Calculated properties

- GaAlPd₅Ca (space group Cmcm, No. 63): DFT-r2SCAN volume 15.8 Å^3/atom
- Pb3Se2Te (space group P2/m): DFT-r2SCAN volume 31.3 Å^3/atom
- In₅Cu₂Ag (space group Cm, No. 8), under biaxial strain of -2.4% in the (001) plane: DFT-HSE06 volume 20.6 Å^3/atom
- GaAlSSe₂ (space group P1, No. 1): DFT-HSE06 volume 27.5 Å^3/atom
- Ti₄O₅ (space group I4/m, No. 87), under biaxial strain of +2% in the (001) plane: DFT-r2SCAN volume 10.3 Å^3/atom
- IrBaGeO₆ (space group P312, No. 149): DFT-r2SCAN volume 14.7 Å^3/atom
- X2 phase Y₂SiO₅, under biaxial strain of +1.5% in the (010) plane: PET-MAD-S 1.6 (machine-learned potential) volume 13.7 Å^3/atom; vs measured: unstrained Y2SiO5 (C2/c): volume = 13.32 Å³/atom (diffraction)
- FeMn₃Sc₂ (space group P6₃/mmc, No. 194): DFT-PBEsol volume 13.3 Å^3/atom
- Pd₅ScSb (space group P4/mmm, No. 123): PET-MAD-S 1.6 (machine-learned potential) volume 17.2 Å^3/atom
- Al₃PtNi₂ (space group P3m1, No. 156), under biaxial strain of +0.5% in the (10-10) plane: PET-MAD-S 1.6 (machine-learned potential) volume 13.5 Å^3/atom
- Zn₂AgLa (space group Fm-3m, No. 225): PET-OMat-S (machine-learned potential) volume 21.2 Å^3/atom
- Sb₂Se₂Te (space group R-3m, No. 166): r2SCAN+D4 volume 29.0 Å^3/atom; vs measured: Sb2Se2Te (R3m): volume = 28.79 Å³/atom (diffraction)
- SrSb₄O₆Br₂ (space group I4/mmm, No. 139): HSE06+D3 volume 17.9 Å^3/atom
- GaBa₂Se₄ (space group P2₁/c, No. 14): DFT-PBEsol volume 29.7 Å^3/atom
- YSb₂O₄Cl (space group P4/mmm, No. 123): WC volume 15.1 Å^3/atom
- Ru₂LaNaO₆ (space group P4/mmm, No. 123): SevenNet-l3i5 (machine-learned potential) volume 12.4 Å^3/atom
- CoMnV₆ (space group Cmmm, No. 65), P4/mmm atomic arrangement: DFT-r2SCAN volume 12.2 Å^3/atom
- GaInZnSe₃Te (space group P1, No. 1), -2.4% uniaxial strain parallel to [100]: PET-OMAD-S (machine-learned potential) volume 26.6 Å^3/atom
- WNbTe₄ (space group Cm, No. 8): r2SCAN+rVV10 volume 26.3 Å^3/atom
- SnPb₃SeSTe₂ (space group Cm, No. 8): DFT-r2SCAN volume 31.1 Å^3/atom
- CrMo₂TiN₄ (space group P3m1, No. 156): DFT-PBEsol volume 9.2 Å^3/atom
- BaSrPb4O6 (space group Amm2): DFT-r2SCAN volume 21.2 Å^3/atom
- Mn₄PAs₃ (space group Pm, No. 6), +3.6% uniaxial strain parallel to [001]: MACE-MPA-0 (machine-learned potential) volume 13.9 Å^3/atom
- AgAu3In4O8 (space group Imm2): DFT-PBEsol volume 14.7 Å^3/atom
- Al₄Ni₂CoW (space group P4/mmm, No. 123): PET-OMat-S (machine-learned potential) (remark: doubtful: it relaxed to a cell whose proportions differ from the given one's by over 8%) volume 12.9 Å^3/atom
- AlIn₅P₅As (space group P3m1, No. 156): GFN1-xTB (tight binding) volume 25.8 Å^3/atom
- In₄Ni₃Pt₂ (space group P3m1, No. 156): MACE-MPA-0 (machine-learned potential) volume 18.3 Å^3/atom
- Al₄Cu₂Ru (space group Cmmm, No. 65): BEEF-vdW volume 14.8 Å^3/atom
- Ca2Au4Zn3Ga (space group P-4m2), -1.5% uniaxial strain along [110]: DFT-r2SCAN volume 19.9 Å^3/atom
- RhHf (space group P4/mmm, No. 123): PET-OMat-S (machine-learned potential) volume 17.4 Å^3/atom; vs measured: RhHf (Pm-3m): volume = 16.80 Å³/atom (diffraction)
- FeCuNaTeSe (space group P3m1, No. 156): DFT-PBEsol volume 21.0 Å^3/atom
- delta′-Ti₂N, +2.4% uniaxial strain parallel to [001]: OFR2 volume 12.7 Å^3/atom; vs measured: unstrained Ti2N (I41/amd): volume = 12.58 Å³/atom (diffraction)